DFT results

Formula  Symmetry  Theory  Remark  Result  experimental value
tetragonal Ca$_4$GeMn$_4$Sn$_3$  I4mm  DFT (PBEsol)  not the ground state  net magnetization 1.2 μB per atom  -
hexagonal N$_2$SeZr$_2$  P6$_3$/mmc  hybrid DFT (HSE06)  -  lattice constant a 3.638 Å; cell length c 13.20 Å; crystal density 6.353 g/cm3; mean distance to the closest neighbouring atom 2.295 Å; distance from zirconium to the closest atom in its first coordination shell 2.143 Å; longest Zr–neighbour distance in the first coordination sphere 2.163 Å  a = 3.64, c = 13.164 Å
tetragonal Ba$_2$C  P4/nmm  DFT (PBEsol)  doubtful  mean distance to the closest neighbouring atom 2.559 Å  -
monoclinic H$_2$S$_3$SeY$_2$  Pm  HSE06+D3  -  mean atomic volume 23 Å³ per atom  -